{"compound": "CoNi₃", "space_group": "No. 166", "system": "-0.5% strain applied along the [0001] axis", "method": "DFT-PBEsol", "density of states within about 0.2 eV of the Fermi level [states/eV per atom]": 1.216, "mean Fermi velocity [10⁵ m/s]": 2.979, "spin polarisation near the Fermi level [%]": -73.67, "largest spin moment on one atom [μB]": 1.734, "energy relative to the unstrained cell [meV/atom]": 0.429, "uniaxial stress, positive in tension [GPa]": -2.031, "measured": "unstrained CoNi3 (alloy, Fm-3m): ordered moment = 1.9 μB (for Co, neutron diffuse scattering)"}
{"compound": "MoN", "space_group": "P63mc", "system": "at 10 GPa, started as wurtzite", "method": "PBEsol+SOC", "density of states within about 0.2 eV of the Fermi level [states/eV per atom]": 0.628}